Compound, Space group, System, Functional, Cell volume per atom [A^3/atom], observed
Lu2Si2O7, No. 227, -, PBEsol, 9.8, "Lu2Si2O7 (C2/m): volume = 12.51 Å³/atom (293 K, diffraction)"
ordered ReSe0.75Te1.25, No. 6, -, PBE+D3(BJ), 22.4, -
Ga2CO, No. 156, at 10 GPa, PET-MAD-S 1.6 (machine-learned potential), 11.6, -
BaB6, No. 221, +1.5% biaxial strain in the (111) plane, PBEsol, 11.2, unstrained BaB6 (Pm-3m): volume = 11.11 Å³/atom (diffraction)
Heusler Co2MnGa, No. 225, -, r²SCAN, 11.5, -
Al6P5As, No. 156, at 3 GPa, PBEsol, 20.1, -
rocksalt GeTe, -, at 2 GPa, PBE+SOC, 26.3, GeTe (Fm-3m) at ambient pressure: volume = 27.27 Å³/atom (diffraction)
Ga3ScO6, No. 148, R-3 order with 29% unlike pairs, MACE-MPA-0+D3(BJ) (machine-learned potential), 10.3, -